When TbTe (P63/mmc) is calculated with DFT (r2SCAN), the volume is 30 Å³ per atom. When TbTe (Fm-3m) is measured, the volume is 28.51 Å³/atom (diffraction). When Th2BeAlSi2 (Imm2) is calculated with DFT (r2SCAN), the volume is 20 Å³ per atom. When Te2Se (C2) is calculated with r2SCAN+rVV10, the volume is 31 Å³ per atom. When Na3PoTe2 (Cmcm) is calculated with r2SCAN+rVV10, the volume is 33 Å³ per atom.